Calculated properties

We ran r²SCAN on NaCl (space group P63/mmc) and found that its density is 1.80 g/cm³ and its cohesive energy is 3.23 eV/atom. When NaCl (Fm-3m) is measured, the cohesive energy is 153 kcal/mol (six-coordinate structure). When NaCl (halite, Fm-3m) is measured, the density is 2.17 g/cm³ (298 K).
We ran r²SCAN on AlReZr2 (space group F-43m) and found that its density is 9.18 g/cm³ and its cohesive energy is 5.82 eV/atom.
When CuFeSe2 (copper iron selenide) (space group I-42d) is calculated with r²SCAN+rVV10, averaged at 300 K, the mean hole mass is 0.77 mₑ.
When RbLi2Au3Bi2 (space group R-3m) is calculated with r²SCAN, the formation energy is -0.35 eV/atom.
When Cu3TeI (space group Pmm2) is calculated with r²SCAN+rVV10, averaged at 300 K, the mean hole mass is 0.55 mₑ.
We ran HSE on half-Heusler NiZrGe (space group F-43m) and found that its calculated band gap is 0.83 eV.
When Pb2ZrTiO6 (PZT 50/50) (space group P4mm) is calculated with r²SCAN+rVV10, the formation energy is -2.68 eV/atom.
When SeBr2Cl2 (space group I-42m) is calculated with r²SCAN+rVV10, the density is 3.48 g/cm³, the energy above competing phases is 9 meV/atom and the cohesive energy is 1.99 eV/atom.
We ran GGA-PBEsol on delta-Al3Ni2 and found that its resistivity at 300 K is 5.2 μΩ cm.
We ran r²SCAN on RbBS6 (space group P-4) and found that its density is 2.12 g/cm³, its energy above competing phases is 116 meV/atom and its cohesive energy is 3.50 eV/atom.
We ran r²SCAN on RbAsF4 (space group C2/c) and found that its volume is 17.7 Å³/atom.
We ran r²SCAN on InCa3As3 (space group Pnma) and found that its calculated band gap is 1.13 eV.
When Os2RuNbLu2 (space group P4/mmm) is calculated with r²SCAN, the magnetic moment is 0.00 μB/atom.
We ran r²SCAN on α-mercury sulfide and found that its electron effective mass is 0.58 m_e. As measured, HgS (zinc blende, F-43m) has an electron mass of 0.05 m_e.
We ran r²SCAN on Ni2BaRbH6 (space group Fm-3m) and found that its magnetic moment is 0.00 μB/atom.
We ran HSE06+D3 on K2O (potassium oxide) (space group P63/mmc) and found that its magnetic moment is 0.00 μB/atom.
We ran HSE on Bi2Au3Na2Rb (space group P-3m1) and found that its calculated band gap is 0.35 eV.
We ran HSE on SrSbBr2F5 (space group P-1) and found that its calculated least direct gap is 2.55 eV.
When Tl3AuBa (space group I4mm) is calculated with r²SCAN+rVV10, the magnetic moment is 0.00 μB/atom.
When CsI2O5F (space group Cm) is calculated with r²SCAN, the electronic permittivity is 3.14.
We ran PET-OMAD, Reuss's bound at 300 K (on a structure that the potential relaxed and DFT didn't) on Hg3Au4 (space group R-3m) and found that its Reuss bulk modulus at 300 K by a learned potential is 92 GPa.
We ran r²SCAN+rVV10 on Li3B4N5 (space group Cm) and found that its formation energy is -1.06 eV/atom.
When BeScAsSe (space group P3m1) is calculated with HSE, the calculated band gap is 0.92 eV.
We ran r²SCAN+rVV10 on RbLiCl2 (space group Cmcm) and found that its static dielectric constant is 7.8.
When MgIn2Se4 (magnesium indium selenide) (space group R-3m) is calculated with an independent-particle absorption spectrum (r²SCAN+rVV10, shifted to HSE06's gap), the birefringence at 589 nm is 0.401, the refractive index at 589 nm is 2.78 and the calculated height of the onset of absorption above the band gap is 0.63 eV.
When Zr4Cs3Se8 (space group R3m) is calculated with r²SCAN+rVV10, from the Fermi surface, the mean plasma frequency is 2.93 eV.
We ran r²SCAN+rVV10 on BaI2 (barium iodide) (space group Fm-3m) and found that its volume is 46.7 Å³/atom. In the lab, BaI2 (Pnma) shows a volume of 42.18 Å³/atom (diffraction).
When Bi2SnCs2 (space group Ibam) is calculated with r²SCAN, the formation energy is -0.45 eV/atom.
We ran GGA-PBEsol on 2H-LiTaSe2 (space group P63/mmc) (temperature: 300) and found that its lattice thermal conductivity in its best direction at 300 K by the Boltzmann equation in PBEsol is 5.17 W/(m K), its lattice thermal conductivity in its worst direction at 300 K by the Boltzmann equation in PBEsol is 1.64 W/(m K), its ratio of the best direction's lattice thermal conductivity to the worst's at 300 K by the Boltzmann equation in PBEsol is 3.16, its mean lattice thermal conductivity with one isotope of each element at 300 K by the Boltzmann equation in PBEsol is 4.08 W/(m K), its mean width of the phonons, as a share of their frequency, in PBEsol at 300 K is 3.3 % and its free path beyond which half of the heat is carried at 300 K by the Boltzmann equation in PBEsol is 17.2 nm.
When CsGaSbBr7 (space group P21/m) is calculated with at 0 K, the Pockels tensor, the largest clamped Pockels coefficient r is 0.00 pm/V, the clamped n³r over the permittivity along the field in the best direction is 0.00 pm/V and the largest clamped n³r is 0.00 pm/V.
We ran HSE on SrGeSeS (space group P21/c) and found that its calculated least direct gap is 2.40 eV.
We ran r²SCAN on Ag8MgSb (space group P4/m) and found that its share of sunlight that a flat surface absorbs is 24 %, its plasmonic quality −ε1/ε2 at 633 nm is 1.20, its reflectance at 633 nm is 76 %, its transmittance of daylight through a film 10 nm thick is 30 %, its contrast of the reflectance between polarisations at 633 nm is 6 points and its ratio of the second-greatest to the greatest of the three principal plasma energies is 1.